Calculated properties

MoW2Si6 (C222) by DFT-PBEsol -> volume per atom 13.3 Å³ per atom
Zn3Ni (Pm-3m), using the NiPt3 cell parameters by DFT-r2SCAN -> calculated energy band gap 0.00 eV
NbMnCa2O6 (P4/mmm) by CHGNet 0.3.0 (machine-learned potential) (remark: without LO-TO splitting) -> highest-frequency Γ mode without LO–TO splitting 621 1/cm
ordered Ge1.5Si1.5N4 (C2) by HSE06@PBE -> calculated energy band gap 4.33 eV
NbTaLi2O6 (C2) by MACE-MPA-0 (machine-learned potential) -> volume per atom 12.6 Å³ per atom
ordered Ge0.9Si0.1 (I-4m2), shear strain of +2.25% between the [100] and [001] directions by PBE+D3(BJ) -> elastic strain energy 2.184 meV/atom, stress in shear 1.320 GPa
β-BiI (C2/m), +3.6% biaxial strain in the (100) plane by rev-vdW-DF2 -> me* 0.14 m0 [observed: BiI (C2/m): electron mass 0.15 m_e (2.6e+18 carriers per cm³, in the basal plane, Shubnikov-de Haas cyclotron mass)]
ZnO (F-43m) by PBE+D3(BJ) -> bulk modulus B 138 GPa [observed: ZnO (wurtzite, P63mc): bulk modulus 139 GPa]
periclase (magnesium monoxide) by vdW-DF-C09 -> volume per atom 9.5 Å³ per atom [observed: volume 9.33 Å³/atom (diffraction)]
ordered Ge0.375Si0.625 (Pmm2), +3% (001) biaxial strain, out-of-plane dimension fixed by DFT-PBEsol -> elastic strain energy 21.90 meV/atom, average in-plane stress (tensile positive) 5.210 GPa
SnSSe, freestanding sheet by DFT (LDA) (remark: doubtful) -> electron affinity 5.29 eV
Mo4S4Se3Te (P3m1), +0.75% biaxial strain in the (0001) plane by PBE+D3(BJ) -> unit-cell parameter a 3.261 Å, lattice constant c 24.93 Å, mass per unit volume 6.341 g/cm^3, average nearest-neighbor distance 2.467 Å, min. S–1NN distance 2.405 Å, maximum first-shell bond length around sulfur 2.417 Å
Al6NiEr3 (Cmcm) by DFT-PBE -> volume per atom 20.0 Å³ per atom
Sn3Pb3STe5 (Pmmm), uniaxial strain ∥ [001]: -0.75% by DFT-PBE -> elastic strain energy 0.284 meV/atom, uniaxial stress (+ tensile, − compressive) -0.372 GPa
CuNiCo2 (I4/mmm) by DFT-PBE -> formation energy 0.10 eV per atom
TaSiC2 (P-4m2) by DFT-PBE -> formation energy 0.17 eV per atom
HgMgNF (P3m1) by DFT-PBE -> c44 23.32 GPa, Poisson's ratio (Voigt–Reuss–Hill average) 0.352, polycrystalline longitudinal sound velocity 3.867 km s⁻¹, transverse wave speed cT in a polycrystalline solid 1.845 km s⁻¹, θD^el 242.0 K
ordered Mg0.75Zn0.25O (C2/m), ordered, space group C2/m, 42% unlike pairs by DFT-PBE -> volume per atom 9.7 Å³ per atom
Ga2In2PAs2Sb (Pmm2), uniaxial strain ∥ [001]: -1.6% by PBEsol+D3(BJ) -> elastic strain energy 1.139 meV/atom, uniaxial stress (+ tensile, − compressive) -0.821 GPa
TaN (tantalum(III) nitride) (P6_3/mmc), biaxial ε∥ = -3%, (0001) plane by PET-OMat-S (machine-learned potential) -> frequency of the lowest Γ-point optical mode (negative values denote imaginary frequencies) 126.0 1/cm
HfSi3CGe3 (Pmm2) by DFT-PBEsol -> volume per atom 19.5 Å³ per atom
MgMn2Ga7Sn2 (C2/c) by DFT-PBE -> formation energy -0.04 eV per atom
ordered In0.5Al0.5N (P3m1) by r2SCAN+rVV10 -> calculated energy band gap 1.36 eV [observed: In0.5Al0.5N (alloy, wurtzite, P63mc): optical gap 2.56 eV (film, sputtered on sapphire, degenerate n-type 10^20-10^21 cm-3, Burstein-Moss shifted)]
BaSrTi2O6 (BST 50/50) (P4/mmm), uniaxial strain ∥ [110]: -2.4% by rigid-ion Morse (force field) -> elastic strain energy 5.765 meV/atom, uniaxial stress (+ tensile, − compressive) -6.303 GPa
Zr2Lu2O7 pyrochlore by PW91 -> me* 0.57 m0
Nb6CN5 (P2/m) by PET-MAD-S 1.6 (machine-learned potential) -> formation energy -1.09 eV per atom
Re2S2SeTe (P3m1) by DFT (LDA) -> magnetic moment per atom 0.00 μB per atom
Pb4Zn4CoSc2 (Pmm2) by DFT-PBEsol (remark: doubtful: it includes the strain energy of another functional's geometry) -> formation energy -0.07 eV per atom
Ga3As2Sb (Imm2), using the In3As2Sb cell parameters by DFT-PBE -> average nearest-neighbor distance 2.697 Å, ⟨dNN⟩ (Ga site, 4-fold coordination) 2.746 Å
GeTa2C2Sn (P3m1) by LAK (remark: doubtful: it includes the strain energy of another functional's geometry) -> formation energy 0.38 eV per atom
GeSi3O8 (P3), +1% biaxial strain in the (10-10) plane by rigid-ion Morse (force field) -> elastic strain energy 2.045 meV/atom, average in-plane stress (tensile positive) 1.846 GPa
NdLaO3 (P3m1), biaxial ε∥ = +0.8%, (0001) plane by DFT (LDA) -> largest atomic spin magnetic moment 2.806 μ_B, elastic strain energy 1.383 meV/atom, average in-plane stress (tensile positive) 1.981 GPa